First-principles data

compound, space group, method, remark, result, expt.
Cs3AsO4, Imm2, r2SCAN meta-GGA, without LO-TO splitting, top zone-centre optical mode 798 cm⁻¹, -
cesium bismuth bromide Cs3BiBr6, No. 14, r²SCAN+rVV10, -, atomic volume 43 Å³ per atom, -
CsCu2Cl3, Cmcm, HSE06 hybrid DFT, -, calculated smallest valence-to-conduction band separation at the same k-point 3.66 eV, "CsCu2Cl3 (Cmcm): optical gap = 4.33 eV (film, 90 K, optical absorption)"
PbTeO3, No. 160, HSE06 hybrid DFT, -, calculated smallest valence-to-conduction band separation at the same k-point 2.76 eV; mass per unit volume 6.18 g/cm³; decomposition energy (negative if stable) 47 meV per atom, PbTeO3 (tetragonal): density = 7.59 g/cm³ (calculated from X-ray cell)
thorium ruthenium antimonide ThRu4Sb12, No. 204, r2SCAN meta-GGA, -, magnetic moment per atom 0.0 μB per atom, -
WO2Cl2, No. 9, HSE06+D3, -, magnetic moment per atom 0.0 μB per atom, -
ordered LiBa0.5Sr0.5F3, No. 225, HSE06 hybrid DFT, -, calculated smallest valence-to-conduction band separation at the same k-point 9.09 eV, -
barium nickel phosphide BaNi9P5, No. 194, r2SCAN meta-GGA, -, formation enthalpy -0.7 eV per atom, -
rubidium thallium bromide RbTlBr4, No. 88, r2SCAN meta-GGA, -, atomic volume 39 Å³ per atom, -
KLaF4, P4/mmm, r2SCAN meta-GGA, without LO-TO splitting, top zone-centre optical mode 370 cm⁻¹, -
Na2BH4, No. 156, r2SCAN meta-GGA, -, formation enthalpy -0.3 eV per atom, -
cadmium tin telluride Cd3SnTe, No. 156, r²SCAN+rVV10, -, formation enthalpy -0.1 eV per atom, -